Calculations on In₂Si₂O₇ (indium disilicate) [C2/m, monoclinic] with PBE yield an average volume per atom of 12.4 Å³/atom. As measured, In2Si2O7 (C2/m) has a volume of 11.89 Å³/atom (300 K, diffraction).
With HSE06, we obtain for GaAlO₃ [R3c, rhombohedral] (uniaxially strained by -1% along [11̄00]) a calculated band gap E_g of 5.82 eV. In experiments on GaAlO3 (alloy, R-3c), the band gap is 6.45 eV (film, XPS energy-loss onset).
With PBEsol, we obtain for zinc-blende tin carbide a Hill shear modulus of 88.43 GPa, a Young's modulus (Voigt–Reuss–Hill average) of 218.1 GPa, a single-crystal elastic constant C11 of 211.6 GPa, a single-crystal elastic constant C12 of 98.42 GPa and a single-crystal elastic constant C44 of 119.3 GPa.
With r2SCAN, we obtain for B1 gallium(III) nitride (remark: doubtful; without LO-TO splitting) a highest phonon wavenumber at q = 0 (without LO–TO splitting) of 297 cm⁻¹. Experimentally, GaN (F-43m) has a highest zone-centre phonon of 552 cm⁻¹.
With r2SCAN, we obtain for BeSnCTe [I2₁2₁2₁, orthorhombic] (P = 1.5 GPa) a calculated band gap E_g of 0.00 eV.
Calculations on PbGe [R3̄m, rhombohedral] with rev-vdW-DF2 yield a ΔH_f of 0.18 eV atom⁻¹.
Calculations on GaScBN3 [P3m1] with PBEsol0 yield a calculated band gap E_g of 3.94 eV.
Calculations on WMoSe₄ [P6̄m2, hexagonal] with PET-OMat-S+D3(BJ) (machine-learned potential) yield an average volume per atom of 19.9 Å³/atom.
With r2SCAN, we obtain for Cd2Sn2S3Te [P3m1] an average volume per atom of 29.9 Å³/atom.
With SCAN, we obtain for RuGe [P6₃/mmc, hexagonal] (NiAs-type before relaxation) a near-Fermi-level density of states (DOS, window half-width ≈ 0.2 eV) of 0.509 states/eV per atom.
Calculations on InAlS₃ [P6₃/mmc, hexagonal] with r2SCAN (remark: doubtful: it includes the strain energy of another functional's geometry) yield a ΔH_f of -0.93 eV atom⁻¹.
Calculations on Tl4V2O7 [P-3m1] with PET-MAD-S 1.6 (machine-learned potential) yield an average volume per atom of 18.4 Å³/atom. In experiments on it, the volume is 18.17 Å³/atom (293 K, diffraction).
With PBE, we obtain for Sc₃Nb₃Ni₁₀B₄ [Amm2, orthorhombic] an average volume per atom of 12.2 Å³/atom.
With PBE, we obtain for Ru₅GeSi₂ [P2/m, monoclinic] ((100) in-plane biaxial strain of -1%) an average volume per atom of 13.3 Å³/atom.
Calculations on Ge₂As₂Te₅ [P3m1, trigonal] (ordering with P3m1 symmetry, 29% of pairs unlike) with vdW-DF (remark: doubtful: it includes the strain energy of another functional's geometry) yield a ΔH_f of 0.04 eV atom⁻¹.
Calculations on BaSrRu₂O₆ [Amm2, orthorhombic] with SevenNet-0 (machine-learned potential) yield a Hill shear modulus of 54.74 GPa, a Young's modulus (Voigt–Reuss–Hill average) of 144.7 GPa, a Poisson's ratio (Voigt–Reuss–Hill average) of 0.322, a speed of sound (longitudinal, polycrystalline) of 5.620 km/s, a transverse wave speed c_T in a polycrystalline solid of 2.879 km/s and a Debye temperature from elastic constants of 406.8 K.